Simulation summary

When Ba2PH (P4/nmm, no. 129) (in the unit cell of Ba2AsH) is calculated with LDA, the theoretical minimum direct band gap is 0.657 eV. When N (Immm) (at 3 GPa) is calculated with rev-vdW-DF2, the theoretical minimum direct band gap is 6.989 eV. Experimentally, N2 (Pa-3) has an optical gap of 8.5 eV (film, 6 K, VUV absorption).